{"compound": "CsCl2", "space_group": "I4/mmm", "method": "rev-vdW-DF2", "cell volume per atom [Å³ per atom]": 38.3}
{"compound": "B1 BaO", "method": "DFT (r2SCAN)", "cell volume per atom [Å³ per atom]": 21.3}
{"compound": "alpha-B", "space_group": "R-3m", "system": "at 7.5 GPa", "method": "PET-OMAD-S (machine-learned potential)", "cell volume per atom [Å³ per atom]": 6.9, "observed": "B (R-3m) at ambient pressure: volume = 7.32 Å³/atom (diffraction)"}
{"compound": "Be3Hg2SSe4", "space_group": "R3m", "method": "DFT (r2SCAN)", "cell volume per atom [Å³ per atom]": 21.0}
{"compound": "BiPO4", "space_group": "Cmcm", "method": "DFT (PBEsol)", "cell volume per atom [Å³ per atom]": 13.3, "observed": "BiPO4 (P21/m): volume = 13.44 Å³/atom (diffraction)"}
{"compound": "SnAu2InSb2", "space_group": "P-4m2", "method": "DFT (r2SCAN)", "cell volume per atom [Å³ per atom]": 25.7}
{"compound": "MgCdS2", "space_group": "R3m", "method": "PET-MAD-S 1.6+D3(BJ) (machine-learned potential)", "cell volume per atom [Å³ per atom]": 23.6}
{"compound": "Al2B3N5", "space_group": "I-4m2", "system": "-2% biaxial strain in the (100) plane", "method": "DFT (r2SCAN)", "cell volume per atom [Å³ per atom]": 7.3}